Computed values

Calculations on AlGeSe [P-3m1] with r2SCAN+rVV10 (remark: the crystal is unstable) yield an energy to give off solid Se of 1.73 eV per Se atom. Calculations on a (331)-oriented Sc6Ni8Ir8Si7 surface [Fm-3m] (spin polarization neglected) with r2SCAN yield a surface energy of 2.11 J/m². Calculations on Zn3Be3Se4S2 [I-42d] with a learned potential yield a height above the crystal of the lowest other structure that a search finds, as a learned potential, and not DFT, relaxes both of -4 meV per atom. With r2SCAN, we obtain for Fe4Si7 [P-4c2] a magnetic moment of 0.36 μB per atom. Calculations on Co2BPSe6 [P2_1/m] with r2SCAN+rVV10 yield a density of 5.51 g/cm³, an energy above competing phases of -17 meV/atom and a cohesive energy of 3.94 eV/atom. With r2SCAN, we obtain for In2Al3N5 [P6_3/mmc] a formation energy of -0.73 eV per atom. Calculations on a (210)-oriented TaPtCu surface [Pnma] with r2SCAN yield a work function of 4.91 eV. Calculations on BaZn4O5 [Pmn2_1] with r2SCAN yield a formation energy of -1.86 eV per atom. Calculations on Cu3VO3 [P-3] with r2SCAN+U yield a formation energy of -1.18 eV per atom. Calculations on Zr3NbRu4B8 [Pm] with r2SCAN yield a bulk modulus of 251 GPa. With r2SCAN, we obtain for B6Se [R-3m] a bulk modulus of 178 GPa. In the lab, B6Se (orthorhombic, Pmna) shows a bulk modulus of 143.9 GPa (300 K, synchrotron powder XRD in diamond anvil cell). With r2SCAN, we obtain for the (100) surface of MgZr3N4 [I4/mmm] a surface energy of 1.54 J/m². With r2SCAN, we obtain for Al2CrTe4 [P-3m1] a formation energy of -0.48 eV per atom. With r2SCAN+rVV10, we obtain for TiSn3O5 [P21/c] a density of 5.60 g/cm³, an energy above competing phases of 64 meV/atom and a cohesive energy of 5.32 eV/atom. Calculations on AlTi2N3 [P4/mmm] with r2SCAN yield a density of 4.97 g/cm³, an energy above competing phases of 187 meV/atom, a cohesive energy of 6.21 eV/atom and a states at Fermi level of 0.28 per eV per atom. Calculations on Fe3O3(OH)3·H2O [P2_1] with r2SCAN+U+rVV10 yield a formation energy of -1.39 eV per atom. Calculations on Mg11Mn8Fe2Ge8VO40 [R-3m] with r2SCAN+U yield a formation energy of -2.35 eV per atom. With r2SCAN+rVV10, we obtain for Sc3AsO6 [P-1] a density of 3.79 g/cm³, an energy above competing phases of 41 meV/atom and a cohesive energy of 6.50 eV/atom. With r2SCAN+rVV10, we obtain for SnGeSe2 [Pmc2_1] a magnetic moment of 0.00 μB per atom. Calculations on a (110)-oriented Heusler Co2MnGe surface with r2SCAN yield a work function of 4.63 eV. With r2SCAN+D4, we obtain for W26S53 [P1] a formation energy of -0.88 eV per atom. Calculations on BaLaSn2N3 [P1] with r2SCAN yield a density of 5.23 g/cm³, an energy above competing phases of 66 meV/atom, a cohesive energy of 4.52 eV/atom and a states at Fermi level of 0.16 per eV per atom. Calculations on Ag2ZnSnS4 [I-42m] with HSE06 yield a calculated least direct gap of 1.34 eV. Calculations on MgNb2RuSe6 [Pmn2_1] with r2SCAN+rVV10 (remark: the magnetic order is undecided) yield a largest atomic moment of 0.13 μB, a magnetisation of 0.00 T, a size of the spin polarisation at Fermi level of 1 % and a lead of parallel spins over the best other order of 2 meV per magnetic atom.